First-principles data

Crystal, Space group, Method, Remark, Result, measured
GeO2, Ama2, r²SCAN, -, electronic part of the relative permittivity (ε_el) 2.60; ionic part of the relative permittivity 2.30; index of refraction 1.61; birefringence 0.010; reflectance in the transparent region below the gap 0.055; α_e 4.05 Å³ per formula unit, "GeO2 (P42/mnm): electronic permittivity 4.1 (in the basal plane); GeO2 (hexagonal, P3121): size of the birefringence 0.04; GeO2 (quartz, P3121): refractive index 1.735"
Sn3BF9, "P21/c, #14", r2SCAN and r2SCAN+rVV10, -, electronic part of the relative permittivity (ε_el) 2.88; index of refraction 1.70; birefringence 0.022; reflectance in the transparent region below the gap 0.067; α_e 18.0 Å³ per formula unit; highest LO frequency of the IR-active modes 1173 1/cm, -
YMnCrO6, P-31c, r2SCAN+U and HSE06, has imaginary modes, electronic part of the relative permittivity (ε_el) 6.48; index of refraction 2.55; birefringence 0.550; reflectance in the transparent region below the gap 0.190; α_e 15.6 Å³ per formula unit; highest LO frequency of the IR-active modes 752 1/cm, -
valentinite (antimony(III) oxide), -, HSE06, -, electronic part of the relative permittivity (ε_el) 4.57; index of refraction 2.14; birefringence 0.181; reflectance in the transparent region below the gap 0.131; α_e 11.1 Å³ per formula unit, "refractive index 2.35 (orthorhombic, at 589 nm), size of the birefringence 0.17 (valentinite, single crystal)"
marcasite-type nickel diselenide, -, r2SCAN and PBEsol+U, -, electronic part of the relative permittivity (ε_el) 18.6; ionic part of the relative permittivity 0.63; index of refraction 4.31; birefringence 0.536; reflectance in the transparent region below the gap 0.388; α_e 11.4 Å³ per formula unit, -
orthorhombic TiY2O5, "Pnma, #62", r²SCAN, -, electronic part of the relative permittivity (ε_el) 4.12; ionic part of the relative permittivity 10.7; index of refraction 2.03; birefringence 0.045; reflectance in the transparent region below the gap 0.116; α_e 13.1 Å³ per formula unit, -
HoO2H2Cl, "P21/m, #11", HSE06, -, electronic part of the relative permittivity (ε_el) 3.24; index of refraction 1.80; birefringence 0.062; reflectance in the transparent region below the gap 0.082; α_e 7.01 Å³ per formula unit, -
CdCu2SiSe2S2, "C2, #5", HSE06, -, electronic part of the relative permittivity (ε_el) 6.62; index of refraction 2.57; birefringence 0.038; reflectance in the transparent region below the gap 0.194; α_e 25.7 Å³ per formula unit, -
MgCaSrAs2, "Cmc21, #36", HSE06, -, electronic part of the relative permittivity (ε_el) 7.59; index of refraction 2.76; birefringence 0.011; reflectance in the transparent region below the gap 0.218; α_e 21.6 Å³ per formula unit, -
LiOH·H2O, "C2/m, #12", HSE06, -, electronic part of the relative permittivity (ε_el) 2.20; index of refraction 1.48; birefringence 0.072; reflectance in the transparent region below the gap 0.038; α_e 3.00 Å³ per formula unit, "refractive index 1.46 (monoclinic, at 589 nm, least principal value, 298 K)"
RuAgTeO6, "P-31c, #163", HSE06, -, electronic part of the relative permittivity (ε_el) 6.54; index of refraction 2.56; birefringence 0.464; reflectance in the transparent region below the gap 0.192; α_e 18.1 Å³ per formula unit, -
HgC4N3H5Cl2, "P21/m, #11", HSE06, -, electronic part of the relative permittivity (ε_el) 3.23; index of refraction 1.80; birefringence 0.139; reflectance in the transparent region below the gap 0.081; α_e 18.4 Å³ per formula unit, -
GaSrSbO, "P63mc, #186", HSE06, -, electronic part of the relative permittivity (ε_el) 7.72; index of refraction 2.78; birefringence 0.784; reflectance in the transparent region below the gap 0.222; α_e 15.7 Å³ per formula unit, -
Cu2CaSiSe4, "I-42m, #121", r²SCAN, -, electronic part of the relative permittivity (ε_el) 6.99; ionic part of the relative permittivity 3.31; index of refraction 2.64; birefringence 0.061; reflectance in the transparent region below the gap 0.204; α_e 29.4 Å³ per formula unit, -
FeRbSe2, "C2/c, #15", r2SCAN+rVV10 and HSE06, -, electronic part of the relative permittivity (ε_el) 5.11; ionic part of the relative permittivity 2.72; index of refraction 2.26; birefringence 0.514; reflectance in the transparent region below the gap 0.149; α_e 16.0 Å³ per formula unit, -
AlZnLa3S7, "P63, #173", HSE06, -, electronic part of the relative permittivity (ε_el) 5.85; index of refraction 2.42; birefringence 0.081; reflectance in the transparent region below the gap 0.172; α_e 41.3 Å³ per formula unit, -